Calculated properties

r2SCAN run on NaAg2TlSe2 (space group P-3m1) finished: a = 4.512 Å, lattice constant c = 8.315 Å
r2SCAN+D3(BJ) run on WSSe (space group Pnnm), neutral tungsten vacancy, vs. pure elements, 24 atoms/cell finished: E_f = 5.26 eV
MACE-MPA-0 (machine-learned potential) run on SnPb2SSe2 (space group P-3m1) finished: modulus of rigidity (Hill average) = 21.23 GPa, VRH Young's modulus = 55.23 GPa, elastic tensor component C11 = 73.10 GPa, elastic tensor component C12 = 27.51 GPa, elastic tensor component C13 = 37.81 GPa, elastic tensor component C33 = 63.10 GPa
N12 run on Ni2P2O7 (space group C2/m), neutral O vacancy (site 2 of 3), 33-atom cell (remark: not the ground state) finished: total spin magnetic moment of the cell = 12 μ_B, highest spin moment of any atom = 1.590 μ_B
PBEsol run on (001)-oriented AlScGe surface (space group I4/mmm), 13.7-Å-thick slab finished: DOS near EF (about ±0.2 eV) = 0.466 states/eV per atom
r2SCAN+SOC run on Pd3Se (space group Cmcm), (100) surface, 3.8 Å film finished: vacuum work function = 4.40 eV
PBEsol run on Sc2PAs (space group P63/mmc) finished: DOS near EF (about ±0.2 eV) = 0.176 states/eV per atom
PBEsol run on NiY2P (space group Amm2) finished: transverse sound velocity vt of the polycrystalline aggregate = 3.137 km s⁻¹, elastic Debye temperature θD = 384.9 K
PBEsol run on TaTi3Si4 (space group Cmc21) finished: volume per atom = 14.6 Å³ per atom
r2SCAN+SOC run on (100)-oriented Zn5Cu4Ba2 surface (space group C2/m), 5.1-Å-thick slab finished: vacuum work function = 2.12 eV
r2SCAN+SOC run on Al3GaN2Sb2 (space group Cmm2) finished: DOS near EF (about ±0.4 eV) = 0.202 states/eV per atom
HSE06 run on In2GaAlS6 (space group C2/c), (110) surface, 8.3 Å film finished: surface energy per unit area = 0.37 J/m^2
vdW-DF3-opt2 run on B6N5P (space group Pmm2), neutral boron vacancy (site 4 of 4), supercell of 48 atoms finished: calculated max. energy gap near EF = 2.150 eV, calculated E_gap (HOMO-LUMO) = 0.000 eV
PET-MAD-S 1.6 (machine-learned potential) run on Mo2CSi (space group P-6m2) finished: elastic tensor component C44 = 172.6 GPa, VRH Poisson's ratio = 0.270, polycrystalline P-wave velocity = 7.510 km s⁻¹, transverse sound velocity vt of the polycrystalline aggregate = 4.213 km s⁻¹, elastic Debye temperature θD = 602.5 K
r2SCAN+D3(BJ)-ATM run on rutile IrO2, iridium-site copper, substituted fraction x = 1/16 finished: substitutional energy = 1.02 eV
r2SCAN run on Ga6RhSr (space group P4/mmm), neutral gallium vacancy (9-fold site), vs. pure elements, 32 atoms/cell finished: E_f = 1.68 eV
r2SCAN run on GaPd2Sc (space group Fm-3m), gallium-site lead, 12.5% Pb substitution finished: DOS near EF (about ±0.4 eV) = 0.470 states/eV per atom
v2-sregTM run on (110)-oriented Ga2ZnBa8 surface (space group C2/m), 11.0-Å-thick slab finished: vacuum work function = 2.33 eV
PBEsol run on Zn4HgCdMg2Te8 (space group Amm2) finished: formation enthalpy = -0.46 eV/atom
PBEsol run on Zn6Ir2Mg (space group R-3m) finished: formation enthalpy = -0.18 eV/atom
SevenNet-l3i5 (machine-learned potential) run on PdRb2I2Br4 (space group I4/mmm), neutral rubidium vacancy, vs. pure elements, 36 atoms/cell finished: E_f = 3.28 eV
r2SCAN+D3(BJ) run on SbSeCl (space group P3m1), sheet, 2 layers finished: ⟨dNN⟩ = 2.803 Å, thickness t measured between outermost atomic centres = 9.438 Å, mean spacing of neighbouring layers = 6.190 Å
r2SCAN run on Cs2RuCl2Br4 (space group I4/mmm), neutral Cl-on-Br antisite, 36-atom cell finished: avg. 1NN radial relaxation around the defect (+ outward, − inward) = 0.001 Å, largest displacement magnitude among host-lattice atoms = 0.057 Å
r2SCAN+D3(BJ)-ATM run on TaRhP (space group Pnma) finished: formation enthalpy = -0.89 eV/atom
HSEsol run on (10-10)-oriented Ga5PtSc3 surface (space group P-62m), 22.9-Å-thick slab (remark: doubtful: it includes the strain energy of another functional's geometry) finished: surface energy per unit area = 1.78 J/m^2
r2SCAN+SOC run on Cu2GeTe3 (space group Cm), Pd substituting for Cu, 1 in 10 finished: DOS near EF (about ±0.4 eV) = 0.254 states/eV per atom
r2SCAN+rVV10 run on TaNaOCl4 (space group C2/m) finished: volume per atom = 22.1 Å³ per atom
CAM-B3LYP run on GaIn3As4 (space group R3m) finished: calculated max. energy gap near EF = 2.452 eV, calculated E_gap (HOMO-LUMO) = 2.452 eV [expt.: In0.75Ga0.25As (alloy, F-43m): band gap = 0.57 eV (12 K, band-to-band photoluminescence peak)]
PBEsol run on PbSn3La4O4 (space group I4mm) (remark: doubtful) finished: DOS near EF (about ±0.4 eV) = 0.268 states/eV per atom
HSE06 run on CrScO4 (space group Cmcm), chromium-site molybdenum, substituted fraction x = 1/6 finished: total spin magnetic moment of the cell = 6 μ_B, highest spin moment of any atom = 1.466 μ_B
SCAN+rVV10 run on InGaAl3Sb5 (space group R3m), (11-20) surface, 4.4 Å film finished: calculated Eg^dir = 1.611 eV
PBEsol+DMFT run on Cs2CuAgCrTe4 (space group Cm) finished: largest paramagnetic-state d-shell local moment at long times = 3.541 μ_B, maximum equal-time d-shell moment = 3.730 μ_B